DFT results

Formula & Symmetry & System & Functional & Remark & Result & observed \\
\hline
lithium iron nickel oxide (Li$_2$FeNi$_3$O$_8$) & R$\bar{3}$m, rhombohedral & - & DFT-LDA & - & electronic DOS in a window of about ±0.4 eV centered on the Fermi energy 0.480 states/eV per atom; spin polarization around the Fermi energy -52.32 %; largest on-site spin moment 1.122 μ_B & - \\
tungsten titanium vanadium oxide (WTi$_2$VO$_8$) & C2/m, monoclinic & -0.5% biaxial strain in the (010) plane & DFT (PBE) & - & electronic DOS in a window of about ±0.4 eV centered on the Fermi energy 0.464 states/eV per atom; spin polarization around the Fermi energy 50.63 %; largest on-site spin moment 1.760 μ_B; strain energy 0.708 meV per atom; average in-plane normal stress (+ tensile, − compressive) -1.821 GPa & - \\
zinc copper telluride (ZnCuTe$_2$) & P4/mmm, tetragonal & - & TPSS & - & electronic DOS in a window of about ±0.4 eV centered on the Fermi energy 0.455 states/eV per atom & - \\
NbW2MoSe8 & Pmm2 & - & rev-vdW-DF2 & doubtful & electronic DOS in a window of about ±0.4 eV centered on the Fermi energy 0.264 states/eV per atom & - \\
hafnium molybdenum niobium oxide (Hf$_2$MoNbO$_8$) & Amm2, orthorhombic & - & revTPSS & - & electronic DOS in a window of about ±0.4 eV centered on the Fermi energy 0.193 states/eV per atom; spin polarization around the Fermi energy -97.42 %; largest on-site spin moment 1.587 μ_B & - \\
beta-pyrochlore Os$_2$RbO$_6$ & - & - & DFT (PBEsol) & - & electronic DOS in a window of about ±0.4 eV centered on the Fermi energy 0.585 states/eV per atom & - \\
delta-MoN & P6$_3$mc, hexagonal & - & DFT-LDA & - & electronic DOS in a window of about ±0.4 eV centered on the Fermi energy 0.409 states/eV per atom & - \\
ZnC2S4 & P21/c & -1.5% uniaxial strain along [001] & rev-vdW-DF2 & - & electronic DOS in a window of about ±0.4 eV centered on the Fermi energy 0.268 states/eV per atom; strain energy 0.459 meV per atom; applied uniaxial stress (σ > 0 for tension) -0.395 GPa & - \\
AgSbOTe & P3m1, trigonal & - & DFT (PBEsol) & - & electronic DOS in a window of about ±0.4 eV centered on the Fermi energy 0.404 states/eV per atom & - \\
Al$_3$B$_5$As$_8$ & Cm, monoclinic & -2% biaxial strain in the (010) plane & r2SCAN+D4 & - & electronic DOS in a window of about ±0.4 eV centered on the Fermi energy 0.045 states/eV per atom & - \\
1T-PtSSe & - & P3m1 order with 100% unlike pairs & r2SCAN meta-GGA & - & electronic DOS in a window of about ±0.4 eV centered on the Fermi energy 0.145 states/eV per atom & - \\
Bi$_3$Sb$_3$Se$_4$S$_2$ & P3m1, trigonal & at 4.5 GPa & r2SCAN meta-GGA & - & electronic DOS in a window of about ±0.4 eV centered on the Fermi energy 0.129 states/eV per atom & - \\
tantalum niobium carbide (Ta$_2$Nb$_5$C$_7$) & C2/m, monoclinic & on the lattice of Ta2Nb5N7 & DFT (PBEsol) & - & electronic DOS in a window of about ±0.4 eV centered on the Fermi energy 0.329 states/eV per atom & - \\
zirconium manganese aluminum arsenide (ZrMn$_6$Al$_3$As$_3$) & P$\bar{6}$m2, hexagonal & +4.5% biaxial strain in the (0001) plane & DFT (PBE) & - & electronic DOS in a window of about ±0.4 eV centered on the Fermi energy 0.556 states/eV per atom; spin polarization around the Fermi energy -5.40 %; largest on-site spin moment 2.080 μ_B & - \\
vanadium cobalt silicide (VCoSi) & Amm2, orthorhombic & +1.5% biaxial strain in the (001) plane & DFT (PBEsol) & - & electronic DOS in a window of about ±0.4 eV centered on the Fermi energy 1.004 states/eV per atom; strain energy 7.201 meV per atom; average in-plane normal stress (+ tensile, − compressive) 6.571 GPa & - \\
vanadium tin nitride (V$_5$SnN$_6$) & C2/m, monoclinic & - & DFT (PBEsol) & - & electronic DOS in a window of about ±0.4 eV centered on the Fermi energy 0.693 states/eV per atom & - \\
samarium sulfide (Sm$_2$S$_3$) & Pnma, orthorhombic & - & DFT-LDA & - & electronic DOS in a window of about ±0.4 eV centered on the Fermi energy 2.574 states/eV per atom; spin polarization around the Fermi energy 98.04 %; largest on-site spin moment 5.263 μ_B & - \\
zirconium titanium chromium nitride (Zr$_3$Ti$_3$CrN$_7$) & Cm, monoclinic & - & r2SCAN meta-GGA & - & electronic DOS in a window of about ±0.4 eV centered on the Fermi energy 0.374 states/eV per atom; spin polarization around the Fermi energy -2.99 %; largest on-site spin moment 2.896 μ_B & - \\
Mn3Co3S8 & R-3m & +2.4% biaxial strain in the (0001) plane & DFT-LDA & - & electronic DOS in a window of about ±0.4 eV centered on the Fermi energy 0.698 states/eV per atom; spin polarization around the Fermi energy 4.90 %; largest on-site spin moment 2.699 μ_B & - \\
ordered NbAs$_{0.5}$P$_{0.5}$ & Cm, monoclinic & +2% uniaxial strain along [001] & LAK & - & electronic DOS in a window of about ±0.4 eV centered on the Fermi energy 0.220 states/eV per atom & - \\
lead tin niobium oxide (Pb$_2$SnNb$_3$O$_9$) & P$\bar{3}$m1, trigonal & - & revTPSS & - & electronic DOS in a window of about ±0.4 eV centered on the Fermi energy 0.353 states/eV per atom & - \\
iron carbide (Fe$_3$C) & Pnma, orthorhombic & -2.4% biaxial strain in the (001) plane, other dimensions held & revPBE & - & electronic DOS in a window of about ±0.4 eV centered on the Fermi energy 0.876 states/eV per atom; spin polarization around the Fermi energy -7.37 %; largest on-site spin moment 1.854 μ_B & - \\
CoNi3Si8 & Cmmm & +2% uniaxial strain along [001] & PW91 & - & electronic DOS in a window of about ±0.4 eV centered on the Fermi energy 0.215 states/eV per atom & - \\
NbWTi2O8 & Cm & +1% biaxial strain in the (001) plane & LDA+U & - & electronic DOS in a window of about ±0.4 eV centered on the Fermi energy 0.202 states/eV per atom & - \\
FeB$_2$N$_3$ & R32, rhombohedral & spins alternating (10-10) planes & r2SCAN meta-GGA & - & electronic DOS in a window of about ±0.4 eV centered on the Fermi energy 0.217 states/eV per atom; largest on-site spin moment 2.860 μ_B & - \\
titanium niobium aluminum carbide (TiNbAlC) & P$\bar{6}$m2, hexagonal & P-6m2 order with 0% unlike pairs & revPBE & - & electronic DOS in a window of about ±0.4 eV centered on the Fermi energy 0.367 states/eV per atom & - \\
ordered W$_{0.125}$Mo$_{0.875}$N & P$\bar{6}$m2, hexagonal & -1% uniaxial strain along [1-100] & r2SCAN meta-GGA & doubtful: the average over energy may be far from the value at the Fermi level itself, and can even change the other way & electronic DOS in a window of about ±0.4 eV centered on the Fermi energy 0.359 states/eV per atom & - \\
intermetallic Fe$_3$PtNi$_8$ & Pmmm, orthorhombic & +3% biaxial strain in the (001) plane & DFT (PBE) & - & electronic DOS in a window of about ±0.4 eV centered on the Fermi energy 0.889 states/eV per atom; spin polarization around the Fermi energy -57.17 %; largest on-site spin moment 2.938 μ_B & - \\
intermetallic Rh$_2$Al$_5$ & P6$_3$/mmc, hexagonal & +1.5% biaxial strain in the (10-10) plane, other dimensions held & DFT (PBEsol) & - & electronic DOS in a window of about ±0.4 eV centered on the Fermi energy 0.180 states/eV per atom; strain energy 6.939 meV per atom; average in-plane normal stress (+ tensile, − compressive) 4.770 GPa & - \\
intermetallic ScMn$_6$Sn$_6$ & P6/mmm, hexagonal & spins alternating (0001) planes & DFT (PBEsol) & - & electronic DOS in a window of about ±0.4 eV centered on the Fermi energy 0.747 states/eV per atom; largest on-site spin moment 2.252 μ_B; ΔE vs. FM start 60.76 meV per Mn atom & ScMn6Sn6 (P6/mmm): ordered moment 2.15 μB (powder, for Mn, 2 K, neutron diffraction) \\
Hf3Ta2S6Se4 & P3m1 & +2.4% biaxial strain in the (0001) plane, other dimensions held & DFT-LDA & - & electronic DOS in a window of about ±0.4 eV centered on the Fermi energy 0.291 states/eV per atom & - \\
NbTe & P63/mmc & - & r2SCAN meta-GGA & - & electronic DOS in a window of about ±0.4 eV centered on the Fermi energy 0.640 states/eV per atom & - \\